Simulation summary

formula & space group & system & measured & functional & remark & result \\
\hline
TaKN$_2$ & I$\bar{4}$2d & - & TaKN2 (Pbca): band gap 2.5 eV (powder, diffuse reflectance) & hybrid DFT (HSE06) & - & calculated band gap 3.7 eV \\
Cu$_3$MnTe$_4$ & P$\bar{4}$3m & - & - & PBEsol+SOC & - & density of states within about 0.4 eV of the Fermi level 0.549 states/eV per atom; largest spin moment on one atom 2.918 μB; largest orbital moment on one atom, in size 0.090 μB \\
Co$_6$WTa$_3$ & P1 & - & - & PET-OMat-S (machine-learned potential) & - & volume 13 Å³ per atom \\
IrTi$_2$Ge$_2$ & C2/m & Zn$_\text{Ge}$ (4-fold site), 1 of 12 replaced & - & optB88-vdW & doubtful: it includes the strain energy of another functional's geometry & substitution energy 0.1 eV \\
AlPt$_6$Sc & P4/mmm & Al$_\text{Sc}^{0}$, pure-element reservoirs, 32-atom supercell & - & rev-vdW-DF2 & doubtful: it includes the strain energy of another functional's geometry & formation energy 1.7 eV \\
Zn$_4$AuIr$_2$ & Cmmm & Cd$_\text{Zn}$ (11-fold site), 1 of 16 replaced & - & hybrid DFT (HSE06) & - & substitution energy 0.7 eV \\
Mg2C3 & Pnnm & (001) surface, 5.6 Å film & - & HISS & - & calculated smallest direct gap 1.652 eV \\
Hg5ZnS6 & P3m1 & neutral Hg interstitial, 36-atom cell & - & DFT (r2SCAN) & - & largest shift of a host atom 1.383 Å \\
ordered Si$_2$Se$_{0.75}$S$_{0.25}$ & Cm & - & - & r2SCAN+rVV10 & - & formation energy -0.2 eV per atom \\
ZnNiPtHf & I$\bar{4}$m2 & - & - & DFT (PBEsol) & without LO-TO splitting & highest zone-center phonon 205 cm⁻¹ \\
Nb$_{11}$Ta & - & thin film exposing the (001) face, thickness of about 15 Å, with substitution of the outermost Nb by Ti & - & DFT (r2SCAN) & - & work function 3.3 eV \\
Ti$_2$NbHfC$_4$ & P$\bar{1}$ & - & - & DFT (r2SCAN) & - & volume 11 Å³ per atom \\
NiInGe & F$\bar{4}$3m & (110) slab, 10.4 Å thick & - & PET-OMat-S (machine-learned potential) & - & surface energy 0.8 J/m² \\
Ru$_3$Mo$_2$W & P$\bar{6}$m2 & (11$\bar{2}$0) slab, 5.5 Å thick & - & GAM & doubtful: it includes the strain energy of another functional's geometry & surface energy 3.2 J/m² \\
HfLi$_2$TeO$_6$ & R3 & V$_\text{Hf}^{0}$, cell size N$_{atoms}$ = 70 & - & DFT-LDA & - & net spin moment of the cell 4.001 μB; largest spin moment on one atom 0.532 μB \\
AlGaIr$_2$Ca$_2$ & C2/c & (001) slab, 6.2 Å thick & - & SG4 & - & density of states within about 0.2 eV of the Fermi level 0.516 states/eV per atom \\